DFT results

C<sub>4</sub>H<sub>6</sub>N<sub>4</sub>O<sub>3</sub>S<sub>2</sub> (P-1), under 6 GPa pressure
functional: r2SCAN+D3(BJ)
calculated band gap: 3.22 eV

C<sub>2</sub>H<sub>2</sub>Cl<sub>4</sub> (P2<sub>1</sub>/c), under 1.5 GPa pressure
functional: evGW0@r2SCAN
calculated band gap: 8.56 eV

C23H11F5O2S2 (P-1), at 1 GPa
functional: HSE06+D3(BJ)
calculated band gap: 2.37 eV

Sc<sub>2</sub>Rh<sub>4</sub>ZnGe (R-3m)
functional: r2SCAN
calculated band gap: 0.00 eV

Na<sub>2</sub>HfF<sub>6</sub> (P-31m)
functional: HSE06
calculated band gap: 9.71 eV

SnInScTe<sub>4</sub>, 2D sheet
functional: HSE06
calculated band gap: 0.24 eV

InS (Pm-3m)
functional: HSE06
calculated band gap: 0.00 eV
measured: InS (orthorhombic, Pnnm): band gap = 2.11 eV (single crystal, 10 K, optical absorption)

AsCl<sub>3</sub> (R-3), under 6 GPa pressure
functional: N12
calculated band gap: 3.36 eV

Ta<sub>2</sub>W<sub>3</sub>TiC<sub>6</sub> (P4mm)
functional: rSCAN
calculated band gap: 0.00 eV

Rb<sub>2</sub>CoF<sub>6</sub> (Fm-3m)
functional: HSE06
calculated band gap: 1.26 eV

C<sub>6</sub>H<sub>6</sub>Cl<sub>6</sub>FeO<sub>9</sub>Ru<sub>2</sub> (P-1)
functional: TASK
calculated band gap: 0.87 eV

TeSO4 (C2/c)
functional: r2SCAN+D3(BJ)
calculated band gap: 2.72 eV

MgNiSn2O6 (R3), no spin
functional: LDA
calculated band gap: 0.00 eV

Ti<sub>5</sub>Mo<sub>4</sub>Fe (P4/mmm)
functional: r2SCAN
calculated band gap: 0.00 eV

C<sub>10</sub>H<sub>7</sub>Sb<sub>3</sub> (P-1), under 1.5 GPa pressure
functional: HSE06+D3(BJ)
calculated band gap: 0.65 eV

POI<sub>3</sub> (Pmn2<sub>1</sub>)
functional: DD-PBE0
calculated band gap: 4.18 eV